{"formula": "Pd8Al2Te", "sg": "C2/m", "xc": "DFT-r2SCAN", "imaginary dielectric function ε2 (interband only) at 3 eV": 11, "imaginary dielectric function ε2 (interband only) at 5 eV": 5.8}
{"formula": "FrLa2CuS4", "sg": "Cmcm", "xc": "r2SCAN+rVV10", "shortest Cu–S distance [angstrom]": 2.34, "shortest La–S distance [angstrom]": 2.80, "shortest Fr–S distance [angstrom]": 3.49}
{"formula": "Rb4InNp3S8", "sg": "R-3m", "xc": "r2SCAN+rVV10", "abs(m_spin) on Np (SOC) [μ_B]": 3.46, "total spin moment M_spin with spin–orbit coupling (SOC) [μB per formula unit]": 11.58}
{"formula": "Ba2IrO4", "sg": "P21/c", "xc": "DFT-HSE06", "theoretical E_gap [eV]": 2.31, "experiment": "Ba2IrO4 (I4/mmm): band gap 0.11 eV (film, 295 K, optical absorption edge)"}
{"formula": "ZrCu3Ga", "sg": "P21/m", "xc": "DFT-r2SCAN", "mean Zr Bader volume [Å3]": 14.6, "mean Cu Bader volume [Å3]": 14.2, "mean Ga Bader volume [Å3]": 14.8}
{"formula": "HfNiRhCu", "sg": "Pmmm", "xc": "DFT-r2SCAN", "bulk modulus K [GPa]": 195}
{"formula": "Ca2MgCu2", "sg": "Immm", "xc": "DFT-r2SCAN", "shortest Cu–Cu distance [angstrom]": 2.47, "shortest Mg–Cu distance [angstrom]": 2.78, "shortest Ca–Cu distance [angstrom]": 3.07}
{"formula": "NiMn2O4", "sg": "P1", "xc": "r2SCAN+U", "enthalpy of formation [eV per atom]": -1.78}
{"formula": "YPtZn2", "sg": "Cmcm", "xc": "DFT-r2SCAN", "bare conduction-electron plasma energy Ep [eV]": 4.69, "lowest bare plasma energy over all polarisations [eV]": 3.70, "energy of the lowest-lying plasmon [eV]": 4.93, "transparency window width above the plasmon energy [eV]": 0.00, "−ε1/ε2 at 633 nm": 0.54, "solar absorptance of an opaque sample [%]": 35}
{"formula": "Rh3Ga2Al2", "sg": "R-3m", "xc": "DFT-r2SCAN", "R at λ = 450 nm [%]": 48, "R at λ = 550 nm [%]": 56, "R at λ = 633 nm [%]": 55, "R at λ = 650 nm [%]": 55}
{"formula": "ordered SrCuAs0.5P0.5", "sg": "P-6m2", "xc": "DFT-r2SCAN", "As quadrupolar coupling magnitude [MHz]": 16.8, "highest As NQR frequency [MHz]": 8.41, "main component Vzz of the EFG tensor at P [×10²¹ V/m²]": -2.40, "EFG asymmetry (P)": 0.00}
{"formula": "Rb2ScPuSe4", "sg": "P2/m", "xc": "r2SCAN+rVV10 shifted to the HSE06 gap", "theoretical energy difference ΔE (absorption onset minus band gap) [eV]": 0.23, "direct absorption edge (α = 10 μm⁻¹) [eV]": 2.72, "optical absorption coefficient for vertical transitions at a wavelength of 589 nm [per μm]": 2.4, "ideal solar cell efficiency for a 0.5 μm thick absorber with direct absorption only [%]": 21.9}
{"formula": "La2Pd12P7", "sg": "P-3", "xc": "DFT-r2SCAN", "theoretical E_gap [eV]": 0.00}
{"formula": "Ba3V4O13", "sg": "C2/c", "xc": "DFT-r2SCAN", "density-of-states mass of conduction electrons [mₑ]": 15, "Nc at room temperature [per cm³]": 1.5e+21, "energy of the next conduction band above the lowest one [eV]": 0.00, "hole effective mass [mₑ]": 7.4, "DOS effective mass m*_DOS (holes) [mₑ]": 13, "valence-band effective DOS at room temperature [per cm³]": 1.1e+21}
{"formula": "NbPt2Zn", "sg": "P4/mmm", "xc": "DFT-r2SCAN", "elastic constant C11 [GPa]": 384, "elastic constant C12 [GPa]": 103, "elastic constant C13 [GPa]": 172, "elastic constant C33 [GPa]": 294, "elastic constant C44 [GPa]": 119, "elastic constant C66 [GPa]": 72.1}
{"formula": "C8H9N5O2S", "sg": "P-1", "xc": "r2SCAN+rVV10", "atomic volume [A^3/atom]": 9.9}
{"formula": "K2AuAsI6", "sg": "R3", "xc": "r2SCAN+rVV10", "K 3p orbital occupancy per atom": 6.0, "normalized first moment of the occupied K 3p projected density of states about the VBM [eV]": -13.28, "Au 5d orbital occupancy per atom": 9.8, "normalized first moment of the occupied Au 5d projected density of states about the VBM [eV]": -2.55, "As 4s orbital occupancy per atom": 2.0, "normalized first moment of the occupied As 4s projected density of states about the VBM [eV]": -10.22}
{"formula": "C14H18Cl2N6O6Pd", "sg": "P-1", "xc": "r2SCAN+rVV10 shifted to the HSE06 gap", "n(0)": 1.78, "high-frequency dielectric constant": 3.18, "refractive index at a wavelength of 589 nm": 1.84, "birefringence in the long-wavelength limit": 0.264, "optical birefringence at 589 nm": 0.299, "Abbe number (νd)": 18}
{"formula": "Sc2Zn5In", "sg": "Cmcm", "xc": "DFT-r2SCAN", "atomic volume [A^3/atom]": 17.8}
{"formula": "SrCdSn2Cl8", "sg": "P-1", "xc": "r2SCAN+rVV10", "main component Vzz of the EFG tensor at Sn [×10²¹ V/m²]": -6.79, "EFG asymmetry (Sn)": 0.38}
{"formula": "Na3LaPu2Se6", "sg": "C2/m", "xc": "r2SCAN+rVV10 shifted to the HSE06 gap", "theoretical energy difference ΔE (absorption onset minus band gap) [eV]": 0.61, "direct absorption edge (α = 10 μm⁻¹) [eV]": 3.55, "optical absorption coefficient for vertical transitions at a wavelength of 589 nm [per μm]": 0.00, "ideal solar cell efficiency for a 0.5 μm thick absorber with direct absorption only [%]": 9.8}
{"formula": "Cs3Sr2PuO6", "sg": "C2/m", "xc": "r2SCAN+U", "theoretical minimum vertical gap between the valence and conduction bands [eV]": 1.90, "theoretical band gap including spin-orbit coupling [eV]": 1.89}
{"formula": "ordered Sr0.5Ca1.5NI", "sg": "P3m1", "xc": "r2SCAN shifted to the HSE06 gap", "direct absorption edge (α = 1 μm⁻¹) [eV]": 3.31, "theoretical energy difference ΔE (absorption onset minus band gap) [eV]": 0.08, "direct absorption edge (α = 10 μm⁻¹) [eV]": 3.68, "optical absorption coefficient for vertical transitions at a wavelength of 589 nm [per μm]": 0.00, "ideal solar cell efficiency for a 0.5 μm thick absorber with direct absorption only [%]": 2.1}
{"formula": "Ir4Zn2GaGe", "sg": "P4/mmm", "xc": "DFT-r2SCAN", "iridium 5d density of states at the Fermi energy per eV per iridium atom": 0.20, "zinc 3d density of states at the Fermi energy per eV per zinc atom": 0.009, "gallium 4s density of states at the Fermi energy per eV per gallium atom": 0.035, "gallium 4p density of states at the Fermi energy per eV per gallium atom": 0.070, "germanium 4s density of states at the Fermi energy per eV per germanium atom": 0.041, "germanium 4p density of states at the Fermi energy per eV per germanium atom": 0.083}
{"formula": "BaAmCl6", "sg": "R-3", "xc": "r2SCAN+rVV10", "Am magnetic moment [μ_B]": 5.12, "Cl magnetic moment [μ_B]": -0.07}
{"formula": "IrPtSi2", "sg": "Pmc21", "xc": "DFT-r2SCAN", "enthalpy of formation [eV per atom]": -0.78}
{"formula": "Rb3AuS2", "sg": "R-3c", "xc": "r2SCAN+rVV10", "main component Vzz of the EFG tensor at Rb [×10²¹ V/m²]": 2.90, "EFG asymmetry (Rb)": 0.96, "Rb quadrupolar coupling magnitude [MHz]": 9.37, "highest Rb NQR frequency [MHz]": 5.35, "main component Vzz of the EFG tensor at S [×10²¹ V/m²]": 10.3, "EFG asymmetry (S)": 0.00}
{"formula": "PdCuAu2", "sg": "Fm-3m", "xc": "DFT-r2SCAN", "mean Pd Bader volume [Å3]": 14.9, "mean Cu Bader volume [Å3]": 11.2, "mean Au Bader volume [Å3]": 18.0}
{"formula": "MgTaFe4", "sg": "F-43m", "xc": "r2SCAN + spin-orbit coupling", "μ_orb of Ta (spins ∥ a) [μ_B]": -0.056, "μ_orb of Fe (spins ∥ a) [μ_B]": 0.054}
{"formula": "Y2CoNiC", "sg": "P4/mmm", "xc": "DFT-r2SCAN", "total magnetic moment per atom [μB/atom]": 0.00}
{"formula": "PdZrF6", "sg": "R-3", "xc": "DFT-r2SCAN", "density-of-states mass of conduction electrons [mₑ]": 25, "Nc at room temperature [per cm³]": 3e+21, "energy distance to the next-lowest conduction band with the same spin orientation [eV]": 0.01, "hole effective mass [mₑ]": 13, "DOS effective mass m*_DOS (holes) [mₑ]": 14, "valence-band effective DOS at room temperature [per cm³]": 1.3e+21}
{"formula": "TiSnCl6", "sg": "C2/m", "xc": "r2SCAN+rVV10", "m*e (∥ layers) [mₑ]": 0.88, "density-of-states mass of conduction electrons [mₑ]": 3.6, "Nc at room temperature [per cm³]": 1.7e+20, "energy of the next conduction band above the lowest one [eV]": 0.13, "hole effective mass [mₑ]": 0.41, "in-plane mh* [mₑ]": 0.27}